crystal & space group & system & theory & remark & computed E_gap [eV] & experiment \\
\hline
BaBe2Si2O7 & Pmn21, #31 & - & an optimally tuned hybrid with spin-orbit coupling & - & 9.43 & - \\
lithium magnesium germanate & Pc, #7 & - & DFT-HSE06 & - & 5.87 & Li2MgGeO4 (orthorhombic Pmn2_1, Pmn21): band gap 5.47 eV (powder, 300 K, diffuse reflectance spectroscopy) \\
Si2Se & Pmmn, #59 & - & DFT-HSE06 & - & 0.19 & - \\
CaYF5 & C2/c, #15 & - & DD-r²SCANH with spin-orbit coupling & - & 12.52 & - \\
AcNbO4 & I41/a, #88 & - & GW (G0W0@r²SCAN) & - & 6.70 & - \\
Ca3Sb2Te2S4 & R-3m, #166 & - & DFT-HSE06 & - & 1.54 & - \\
LiBiO3 & Pccn & - & HSE06 with spin-orbit coupling & - & 1.64 & optical gap 1.8 eV (diffuse reflectance) \\
Zn2InPN4 & Pmn21, #31 & - & DFT-HSE06 & - & 2.86 & - \\
stannite Cu2CdGeSe4 & I-42m & - & DFT-HSE06 & - & 0.87 & band gap 1.29 eV (stannite, 300 K, indirect) \\
Cd3Te2Se & Cc, #9 & - & DFT-HSE06 & - & 1.47 & - \\
monoclinic wolframite scandium orthoniobate & - & - & DFT-HSE06 & - & 5.14 & band gap 4.8 eV (monoclinic wolframite-type, powder, UV-vis diffuse reflectance) \\
AgRhS2 & P21/m & start: r²SCAN & GW (G0W0@r²SCAN) & - & 1.33 & - \\
Ba2AuScO4 & P4/mmm & - & G0W0 with spin-orbit coupling & - & 3.33 & - \\
zinc-blende magnesium monosulfide & - & - & GW (G0W0@r²SCAN) & - & 5.55 & - \\
SrGaSn & P63/mmc, #194 & - & DFT-r2SCAN & - & 0.00 & - \\
AgCuZrTe3 & C2/m & - & DFT-HSE06 & - & 0.69 & - \\
Mg15Zn8GeSe16S8 & P1, #1 & - & r²SCANh & - & 2.46 & - \\
K2As & R-3m & - & r²SCAN+rVV10 & - & 0.22 & - \\
LaPr17Dy6O36 & P1, #1 & - & DFT-HSE06 & 4f levels left out & 5.38 & - \\
NaBaYF6 & P3, #143 & - & DFT-r2SCAN & - & 7.72 & - \\
AgInSiSe4 & I-4, #82 & - & DFT-r2SCAN & - & 1.68 & - \\
Ag2HgSnSe2S2 & Pc, #7 & - & DFT-HSE06 & - & 1.00 & - \\
tritantalum pentanitride & Cmcm, #63 & - & r²SCANh & - & 2.23 & - \\
Cs2MnS2 & Ibam & - & DFT-HSE06 & - & 3.54 & - \\